formula	symmetry	case	functional	remark	result	measured
CuP2BiSe6	P-31c	uniaxially strained by +0.75% along [11-20]	PBE+D3(BJ)	-	theoretical direct band gap 0.538 eV	unstrained CuP2BiSe6 (P-31c): band gap 1.2 eV (powder, 295 K, diffuse reflectance)
Pb2SnSeTe2	Cm	-	PBE	doubtful: it includes the strain energy of another functional's geometry	E_form -0.40 eV per atom	-